Benchmark for Ti3O5 (C2/m)

Band gap: experiment: 0.14 eV; 0.3 eV (single crystal, 295 K, onset of optical conductivity from polarized reflectivity) | calculated: SCAN 0.00 eV; GFN1-xTB (tight binding) 0.00 eV; r2SCAN 0.00 eV; PBEsol 0.00 eV; PBE 0.00 eV; r2SCAN+rVV10 0.00 eV; LDA 0.00 eV; r2SCAN+U 0.55 eV; HSE06 0.00 eV
Volume: experiment: 10.93 Å³/atom (diffraction) | calculated: r2SCAN+rVV10 10.75 Å³/atom; r2SCAN+U 11.24 Å³/atom; GFN1-xTB (tight binding) 9.93 Å³/atom; HSE06 11.1 Å³/atom; PBE 11.03 Å³/atom; PBEsol 10.63 Å³/atom; PET-OMat-S (machine-learned potential) 11.09 Å³/atom; r2SCAN 10.84 Å³/atom
Density: experiment: 4.24 g/cm³ (monoclinic, theoretical density); 4.11 g/cm³ (high-temperature monoclinic (anosovite-like), 298 K, X-ray density, metastable at room temperature) | calculated: r2SCAN+U 4.13 g/cm³; r2SCAN+rVV10 4.32 g/cm³; HSE06 4.18 g/cm³; PBE 4.21 g/cm³; PBEsol 4.37 g/cm³; r2SCAN 4.28 g/cm³
Formation energy: experiment: -588 kcal/mol, or -3.19 eV/atom (formation enthalpy, 298 K); -2459 kJ/mol, or -3.186 eV/atom (formation enthalpy, 298 K, Kubaschewski thermochemical tables); -586.9 kcal/mol, or -3.181 eV/atom (formation enthalpy, 298 K) | calculated: r2SCAN+rVV10 -3.281 eV/atom; PBE -2.953 eV/atom; r2SCAN+U -3.188 eV/atom; HSE06 -3.123 eV/atom; r2SCAN -3.227 eV/atom; PBEsol -3.057 eV/atom
Cohesive energy: experiment: 6.5978 eV per atom (monoclinic, 0 K) | calculated: r2SCAN+rVV10 6.91 eV/atom; PBE 6.89 eV/atom; r2SCAN 6.75 eV/atom